Calculated properties

When Sn₂GeTe₃ [P3̄m1] ([11̄00], [112̄0] shear strain component = +1.8%) is calculated with PBE (remark: doubtful: the gap is so narrow that the bands may be crossed or inverted), the calculated Eg (direct) is 0.115 eV.
We ran HSE06@PBE on Sn4S5Se3 [Cm] (-3.6% uniaxial strain along [010]) and found that its calculated Eg (direct) is 0.943 eV. Measurements on unstrained SnS1.25Se0.75 (alloy, P-3m1) find an optical gap of 1.71 eV (300 K, piezoreflectance).
We ran HSE06 on ZnTiCO [R3m] and found that its calculated Eg (direct) is 1.913 eV.
When HfZr3O8 [Amm2] is calculated with vdW-DF-cx, the calculated Eg (direct) is 4.224 eV.
When an ultrathin sheet of BiSbS₃ is calculated with WC, the calculated Eg (direct) is 1.190 eV.
We ran HSE06 on ScTaO₄ [Cmmm] ((100)-plane biaxial strain: -2%) and found that its calculated Eg (direct) is 4.093 eV.
We ran rSCAN on cubic PbHfO₃ and found that its calculated Eg (direct) is 2.933 eV. Measurements on PbHfO3 (perovskite, Pbam) find a band gap of 3.4 eV (optical measurement).
When InB₃N₄ [C2/m] is calculated with rev-vdW-DF2, the calculated Eg (direct) is 0.187 eV.
We ran r2SCAN on rutile (TiO₂) (+0.75% axial strain in the [001] direction) and found that its calculated Eg (direct) is 2.216 eV. When unstrained TiO2 (rutile, P42/mnm) is measured, the smallest direct gap is 3.2 eV.
When ZrSi₂N₄ [Pm] (+2% axial strain in the [100] direction) is calculated with BLYP, the calculated Eg (direct) is 2.299 eV.
We ran HSEsol on an ultrathin sheet of CNH₆F and found that its calculated Eg (direct) is 6.894 eV.
When Ba₂LaTaO₆ [C2/m] ((001)-plane biaxial strain: +2%) is calculated with PW91, the calculated Eg (direct) is 3.542 eV.
When NbAsO₅ [P4/nmm] is calculated with HSE06@PBE, the calculated Eg (direct) is 5.463 eV.
We ran HSE06@PBE on Ga₂AlNP₂ [Imm2] and found that its calculated Eg (direct) is 1.094 eV.
When nordenskiöldine (CaB₂SnO₆) (at a pressure of 12 GPa) is calculated with HSE06@PBE, the calculated Eg (direct) is 6.778 eV.
When NaLaZn₂Cd₂P₄ [Pm] is calculated with HSE06@PBE, the calculated Eg (direct) is 1.326 eV.